First-principles data

We ran DD-RSH-CAM on Al3Ca3N5 (space group P-1, triclinic) and found that its calculated electronic band gap from the dielectric-dependent range-separated hybrid DD-RSH-CAM is 4.37 eV.

We ran r2SCAN+U on MgO4Ti2 (space group I4_1/a, tetragonal) and found that its maximum local moment m_max is 0.69 μ_B, its μ_0M_s is 0.00 T and its energy gain of the FM state over the most stable alternative spin configuration is -8 meV per magnetic atom.

We ran HSE06 on pyrochlore yttrium dititanate (remark: without LO-TO splitting) and found that its highest-frequency Γ mode without LO–TO splitting is 801 cm^-1.

We ran r2SCAN+rVV10 on the (010) surface of SrBiO2Cl (space group Cmcm) and found that its VBM depth below vacuum is 6.12 eV.

We ran G0W0 with spin-orbit coupling on As4Ga4HgSe (space group R3m, rhombohedral) and found that its calculated band gap is 0.78 eV.

We ran HSE06 on zinc-blende calcia (remark: without LO-TO splitting) and found that its highest-frequency Γ mode without LO–TO splitting is 378 cm^-1. When CaO (Fm-3m) is measured, the highest zone-centre phonon is 295 cm⁻¹ (infrared dielectric response).

When the (10-10) surface of 6H-BaFeO3 (space group P63/mmc) is calculated with r2SCAN, the surface energy per unit area is 1.08 J m⁻².

We ran r2SCAN on As3Sn4 (space group R-3m, rhombohedral) and found that its magnetic moment is 0.00 μB per atom.

When Cs2SSe2Si (space group C2/m, monoclinic) is calculated with HSE06, the calculated band gap is 3.61 eV.

We ran r2SCAN on Fe4RhSi (space group P4/mmm) and found that its density ρ is 8.26 g cm⁻³, its energy above the lowest-energy combination of other phases is 121 meV per atom, its cohesive energy (E_coh) is 4.98 eV atom⁻¹ and its density of states at the Fermi energy is 0.43 per eV per atom.

We ran r2SCAN on Pd3S4 (space group Fd-3m, cubic) and found that its formation energy is -0.33 eV atom⁻¹.

We ran anisotropic Eliashberg theory in r2SCAN on NaCl-type scandium monosulphide and found that its Tc (anisotropic Eliashberg, r2SCAN, any SOC correction included) is 8.8 K.

We ran Boltzmann equation in PET-MAD, on a structure that the potential relaxed and DFT didn't, with Cd's mass set to 65.4 on ordered Cd0.75Zn0.25S (space group P-43m, cubic) (temperature: 300, mass of: Cd, mass: 65.4) and found that its wave-like tunneling fraction of κL at 300 K from the Boltzmann transport equation with a machine learning potential and one element's atomic mass altered is 1.65 %, its Γ_4ph/Γ_total of heat-carrying modes (300 K, MLIP-based BTE, modified mass for one element) is 28.1 %, its phonon MFP at 50% κL accumulation at 300 K from the MLIP-based BTE with the atomic mass of one element modified is 173.3 nm, its phonon BTE thermal conductivity in the a direction at 300 K from an ML potential with a modified mass for one atomic species is 13.67 W/(m K), its lattice thermal conductivity along the b axis at 300 K from the Boltzmann transport equation using a machine-learning potential with the atomic mass of one element changed is 13.67 W/(m K) and its c-axis κL at 300 K (MLIP, phonon BTE, one element's mass modified) is 13.67 W/(m K).

When GaGeMn2 (space group I4mm, tetragonal) is calculated with r2SCAN, the compression modulus is 64 GPa.

When orthorhombic antiperovskite Ba3GeO is calculated with HSE06, the calculated smallest direct band-gap energy Eg,dir is 0.60 eV and the bandgap calculated with spin–orbit coupling (SOC) is 0.59 eV. Experiment gives it an optical gap of 0.58 eV (at an unstated temperature, by diffuse reflectance, on a polycrystal) and a band gap of 0.58 eV (orthorhombic inverse perovskite, ceramic, 300 K, diffuse reflectance).

When BaB2S4 (space group Cc) is calculated with PBEsol, on the structure from r2SCANh, the clamped-ion dielectric permittivity within GGA-PBEsol is 4.94.

We ran HSE06 on Ca14HgO16Zn (space group P4/mmm, tetragonal) and found that its formation energy is -2.71 eV atom⁻¹.

We ran r2SCAN on Co6Si2B (space group P-62m) and found that its ratio of the second-largest to the largest principal plasma energy is 0.25, its solar-weighted absorptance of a planar surface is 45 %, its daylight transmittance at a film thickness of 10 nm is 24 %, its Q_LSP (−ε′/ε″) at 633 nm is 0.00, its reflectance (633 nm) is 53 % and its difference in reflectivity between polarization directions at a wavelength of 633 nm is 3 points.

We ran r2SCAN+rVV10 on KO8S2Sc (space group C2/m, monoclinic) and found that its G-modulus is 22 GPa and its elastic modulus (E) is 55 GPa.

We ran derived from AMSET without the carriers' screening of phonons (r2SCAN's bands fitted to HSE06's, with spin-orbit coupling), and from the phonons' Boltzmann equation (r2SCAN+rVV10) on ordered Mg0.2Zn0.8Te (space group P3m1, trigonal) and found that its peak n-type ZT at 900 K with the lattice thermal conductivity scaled from 300 K is 0.24.

We ran HSEsol on Cd2PSb3Sn2 (space group C2, monoclinic) and found that its magnetic moment is 0.00 μB per atom.

We ran perturbation theory (r2SCAN) on Rb2Mg2S3 (space group C2/m) and found that its ε∞ used in AMSET is 3.4.

When Sc6Mg2N (space group Fm-3m) is calculated with r2SCAN, the ratio of the second-largest to the largest principal plasma energy is 1, the solar-weighted absorptance of a planar surface is 44 %, the daylight transmittance at a film thickness of 10 nm is 41 %, the Q_LSP (−ε′/ε″) at 633 nm is 0.48, the reflectance (633 nm) is 60 % and the difference in reflectivity between polarization directions at a wavelength of 633 nm is 0 points.

When CrP2O7 (space group P-1) is calculated with r2SCAN+U, the G-modulus is 44 GPa and the elastic modulus (E) is 96 GPa.